Calculated properties

formula	space group	case	theory	atomic volume [Å^3/atom]	measured
Pt3Ni4 intermetallic	R3	-	r2SCAN	13	-
potassium fluoroselenite	P2_1/m	-	r2SCAN	18	-
In4Se5S3	Cm	Cm order with 44% unlike pairs	r2SCAN+D3(BJ)	25	-
ScPt6Bi intermetallic	P4/mmm	-	SevenNet-l3i5 (machine-learned potential)	17	-
wadsleyite-type zinc orthosilicate	-	+3% biaxial strain in the (001) plane	r2SCAN	10	unstrained Zn2SiO4 (Imma): volume 9.90 Å³/atom (diffraction)
NiZnSi6N6	Fm-3m	-	r2SCAN	29	-
zirconium gallium phosphide Zr6GaP2	P-62m	+3% biaxial strain in the (0001) plane	HSE06	20	-
Co4Ru5 intermetallic	I4/mmm	-1% uniaxial strain along [110]	PET-MAD-S 1.6 (machine-learned potential)	12	-